DFT results

formula & space group & system & method & remark & calculated smallest direct gap [eV] & lab value \\
\hline
trigonal ordered ZnSe$_{0.5}$Te$_{0.5}$ & P3m1 & (11$\bar{2}$0) surface, slab thickness = 6.3 Å & PBE & - & 2.054 & bulk ZnSe0.5Te0.5 (alloy, F-43m): band gap 2.3 eV \\
InGaPAs & R3m & (11-20) surface, 6.2 Å film & r²SCAN+D3(BJ) & - & 1.032 & - \\
monoclinic aluminum orthotantalate & C2/m & (110) surface, slab thickness = 3.6 Å & LDA & - & 4.124 & - \\
CsCNO & Pnma & (001) surface, 11.2 Å film & HSE06@PBE & - & 5.697 & - \\
chalcopyrite-type zinc tin antimonide & - & (110) surface, slab thickness = 9.0 Å & HSE06 & - & 1.136 & bulk ZnSnSb2 (chalcopyrite, I-42d): band gap 0.4 eV (298 K) \\
tetragonal TiSnO$_{4}$ & I$\bar{4}$m2 & - & HSE06 & - & 4.212 & - \\
orthorhombic stannous sulfide & Pnma & (110) surface, slab thickness = 5.6 Å & HSE06@PBE & - & 1.553 & bulk SnS (alpha-SnS, orthorhombic Pnma): smallest direct gap 1.3 eV (single crystal, 300 K, spectroscopic ellipsometry) \\
InAlPSb & R3m & (11-20) surface, 6.3 Å film & r2SCAN & - & 0.286 & - \\
Sn2S3Se & C2/m & - & r²SCAN+D3(BJ) & - & 1.424 & - \\
wurtzite AlAs & P63mc & (10-10) surface, 10.4 Å film & HSE06@PBE & - & 2.364 & bulk AlAs (F-43m): smallest direct gap 3.13 eV (Gamma-Gamma) \\
orthorhombic Mg$_{6}$SiGe$_{2}$ & Immm & - & HSE06@PBE & - & 0.871 & - \\
hexagonal CaGa$_{2}$P$_{2}$ & P6$_{3}$/mmc & - & HSEsol & - & 1.370 & - \\
orthorhombic Al$_{2}$SiO$_{5}$ & Cmcm & (001) surface, slab thickness = 4.5 Å & PBEsol & - & 2.901 & bulk Al2SiO5 (Pnma): band gap 9.1 eV (single crystal, XPS valence edge plus core-level electron energy loss onset) \\
As2Sb2S3Te3 & C2/m & (010) surface, 6.0 Å film & PBE & doubtful: the gap is so narrow that the bands may be crossed or inverted & 0.105 & - \\
CdTiCl6 & C2 & - & PBE+D3(BJ) & - & 1.926 & - \\
MoSeTe & P-3m1 & - & PBE+D3(BJ) & - & 1.279 & - \\